First-principles data

formula; symmetry; system; theory; remark; result; experimental value
MgZn5S3Te3; Pm; neutral zinc-on-tellurium antisite defect (site 1 of 3), 24-atom cell; r2SCAN; -; "average outward breathing displacement of the defect's nearest neighbours -0.081 angstrom; maximum host-atom displacement 0.459 angstrom"; -
orthorhombic magnesium silicon nitride; Pna21; -; PET-MAD-S 1.6 (machine-learned potential); -; ΔEf -1.39 eV per atom; -
NaHg2SI; P4/mmm; -; PET-OMAD-S (machine-learned potential); -; ΔEf -0.41 eV per atom; -
ZrMoP; P-62m; (10-10) surface, 11.9 Å film; PBEsol; doubtful; electronic DOS in a window of about ±0.2 eV centered on the Fermi energy 0.577 states/eV per atom; -
SnSi2; I-4m2; (1 0 0) surface, 6.1 Å film, hydrogen-capped; r2SCAN; -; CBM depth below vacuum 3.54 eV; -
vacancy-ordered double perovskite rubidium hexachlorostannate(IV); -; -; PBEsol; -; average volume per atom 28.6 Å³ per atom; volume 28.94 Å³/atom (diffraction)
pyrite-type tin(IV) oxide; Pa-3; (0 0 1) surface, 10.2 Å film; LDA; -; CBM depth below vacuum 7.01 eV; SnO2 (phase not stated): electron affinity 4.3 eV (conduction band minimum relative to vacuum)
Co2Ni3Al5; Cmmm; neutral aluminum-on-nickel antisite defect (site 1 of 2), 40-atom cell, from the pure elements; LDA; doubtful: it includes the strain energy of another functional's geometry; ΔEf 1.45 eV; -
Si3CGe2; P3m1; (11-20) surface, 3.6 Å film; PBEsol; -; surface energy γ 0.59 J/m2; -
rock-salt TiN; Fm-3m; (001) surface, 14.9 Å film; PW91; -; electronic DOS in a window of about ±0.2 eV centered on the Fermi energy 0.476 states/eV per atom; -
Ga2Ta3; P4/mbm; (100) surface, 10.2 Å film; optB88-vdW; -; electronic DOS in a window of about ±0.2 eV centered on the Fermi energy 0.672 states/eV per atom; -
ZrTiSe4; P2/m; isolated sheet, 3 layers; PBE+D3(BJ); -; "mean nearest-neighbour (NN) spacing 2.586 angstrom; vertical distance between the top and bottom atoms 15.17 angstrom; average interlayer spacing 5.975 angstrom"; -
lithium chloride (LiCl); P63mc; -; HSE06; -; theoretical band-gap energy 7.26 eV; LiCl (phase not stated): band gap 9.4 eV (minimum gap)
InGaAlSb3; P3m1; (11-20) surface, 4.4 Å film; PBEsol; -; theoretical smallest direct gap 1.267 eV; -
FeC2N2Te2; C2/m; sheet, 2 layers; LDA; doubtful; ionization energy 4.59 eV; -
RhCu2; I4/mmm; (0 0 1) surface, 21.8 Å film; PBEsol; -; electronic DOS in a window of about ±0.2 eV centered on the Fermi energy 1.073 states/eV per atom; -